Compound	Space group	System	Theory	Remark	Result	measured
lutetium trifluoride (LuF$_3$)	P$\bar{3}$m1	+4.5% [1$\bar{1}$00]/[11$\bar{2}$0] shear strain	DFT (LDA)	-	calculated lowest direct bandgap 6.469 eV	-
ordered Sn$_{0.625}$Si$_{0.375}$	P3m1	biaxial ε$_∥$ = +1.5%, (0001) plane	LAK	-	DOS near E$_F$ (about ±0.2 eV) 0.097 states/eV per atom	-
ordered TiGe$_{0.5}$Si$_{1.5}$	C222	+1.5% [001] uniaxial strain, lateral dimensions fixed	DFT-PBEsol	doubtful: the average over energy may be far from the value at the Fermi level itself, and can even change the other way	DOS near E$_F$ (about ±0.4 eV) 0.371 states/eV per atom	-
LiI	P63mc	-1.2% biaxial strain in the (0001) plane	PET-OMat-S (machine-learned potential)	-	strain energy 0.754 meV atom⁻¹; mean in-plane stress (negative in compression) -0.308 GPa	-
ordered Hg$_{0.5}$Zn$_{0.5}$S$_{0.875}$Se$_{0.125}$	P3m1	-3% strain applied along the [0001] axis	PET-OMat-S (machine-learned potential)	-	lowest zone-center optical phonon frequency (negative if imaginary) 18.53 cm-1	-
ordered GeS$_{0.5}$Se$_{0.5}$	Pmn2$_1$	-	r2SCAN0	-	calculated band-gap energy 2.2 eV	GeS0.5Se0.5 (alloy, Pnma): band gap = 1.38 eV (polarised absorption and photoreflectance)
ordered Ta$_{0.4}$Nb$_{0.6}$N	C2/m	8 GPa	DFT-PBEsol	-	cell volume per atom 10 Å³/atom	-
VMo$_3$Te$_2$S$_6$	Pm	-	r2SCAN+D3(BJ)	-	cell volume per atom 20 Å³/atom	-
distrontium cuprate (Sr$_2$CuO$_3$)	Immm	-0.75% strain applied along the [010] axis	DFT-r2SCAN	-	DOS near E$_F$ (about ±0.2 eV) 0.117 states/eV per atom; strain energy 0.464 meV atom⁻¹; uniaxial stress (tension positive) -1.310 GPa	-
KLaTi$_2$O$_6$	Amm2	biaxial ε$_∥$ = -2%, (001) plane	PBEsol+U	-	cell volume per atom 12 Å³/atom	-
TaNb3O8	Cmmm	-	DFT-PBEsol	-	B$_0$ 258 GPa	-
defect chalcopyrite mercury gallium selenide	-	-0.75% strain applied along the [001] axis	HSE06@PBE	-	calculated band-gap energy 1.8 eV	unstrained HgGa2Se4 (I-4): band gap = 1.95 eV (single crystal, photoelectric measurements)
ordered CdS$_{0.5}$Se$_{0.5}$	Pmn2$_1$	-	PET-OMAD-S (machine-learned potential)	-	cell volume per atom 26 Å³/atom	-
Mg2GeSe6S	-	sheet	HSE06@PBE	-	conduction band minimum below the vacuum level 4.4 eV	-
ZrSnTe4	I-4	-	DFT-PBEsol	-	crystallographic density D$_x$ 5.586 g/cm³; mean distance to the closest neighbouring atom 2.750 Å; lattice constant a 6.078 Å; lattice constant c 11.59 Å; mean distance between the tellurium site and the 2 closest atoms 2.766 Å	-
boron nitride (BN)	F$\bar{4}$3m	3 GPa	revPBE	-	effective mass of electrons 0.39 m_0	-
Ge$_2$HfN$_4$	Pm	biaxial ε$_∥$ = +1.5%, (010) plane	DFT-PBEsol	-	effective mass of electrons 0.28 m_0	-
ordered In$_{0.5}$Ga$_{0.5}$AlO$_3$	Cm	-2% strain applied along the [100] axis	HSE06@PBE	-	calculated lowest direct bandgap 4.612 eV	-
YBaCuFeO5	P4mm	-1.5% uniaxial strain along [001]	DFT (LDA)	-	avg. transverse strain ε$_T$ 0.227 %	-
silicon (Si)	-	freestanding sheet	RPBE	-	lowest zone-center optical phonon frequency (negative if imaginary) -124.8 cm-1	-
PtGe	F-43m	-	WC	doubtful: it includes the strain energy of another functional's geometry	relative total energy (Pnma phase taken as zero) 362.1 meV atom⁻¹	-
CdAl$_3$	P$\bar{6}$m2	-	DFT-PBEsol	-	c$_{44}$ 27.00 GPa; ν (Hill average) 0.354; longitudinal acoustic velocity (polycrystalline average) 4.855 km s⁻¹; polycrystalline shear wave velocity 2.306 km s⁻¹; Debye temperature derived from elastic moduli 296.8 K	-
hexagonal-diamond Ge	P63/mmc	at 1.5 GPa	PET-MAD-S 1.6 (machine-learned potential)	-	cell volume per atom 22 Å³/atom	Ge (Fd-3m) at ambient pressure: volume = 22.64 Å³/atom (298 K, diffraction)
Zn2SeTe	P3m1	-	RPBE	-	cell volume per atom 28 Å³/atom	-
monoclinic indium germanate	-	-	PET-OMat-S (machine-learned potential)	-	cell volume per atom 13 Å³/atom	volume = 12.54 Å³/atom (diffraction)
Mg$_2$Sm$_6$Fe$_3$Al	P6$_3$cm	-	DFT-PBE	4f levels left out	calculated gap between occupied and unoccupied bands at the sampled k-points (may overestimate the band gap, reported as 0 below 0.1 eV) 0.00 eV	-
ordered CdTe$_{0.5}$S$_{0.5}$	P$\bar{4}$m2	-	AM05	-	calculated band-gap energy 0.6 eV	-
CoPt$_2$NiSi$_4$	Pm	-	MACE-MPA-0 (machine-learned potential)	without LO-TO splitting	highest phonon wavenumber at q = 0 (without LO–TO splitting) 382 cm-1	-
Ru3CoAl6	P3m1	-	SevenNet-l3i5 (machine-learned potential)	without LO-TO splitting	highest phonon wavenumber at q = 0 (without LO–TO splitting) 373 cm-1	-
Cs$_2$PbCdBr$_6$	Pmm2	-	DFT-PBE	-	ΔH$_f$ -1.6 eV atom⁻¹	-
MgGd$_2$Ge$_2$	P4/mbm	biaxial ε$_∥$ = +1%, (100) plane	DFT-PBEsol	-	DOS near E$_F$ (about ±0.2 eV) 0.346 states/eV per atom; spin polarization ratio near the Fermi energy -5.63 %; highest spin moment of any atom 6.822 μ_B; strain energy 1.844 meV atom⁻¹; mean in-plane stress (negative in compression) 1.401 GPa	-
MnCoAl$_2$	P4/mmm	biaxial ε$_∥$ = -2.4%, (110) plane	DFT-r2SCAN	doubtful	DOS near E$_F$ (about ±0.2 eV) 0.528 states/eV per atom; average v$_F$ 2.986 10⁵ m/s; spin polarization ratio near the Fermi energy -65.75 %; highest spin moment of any atom 2.151 μ_B	-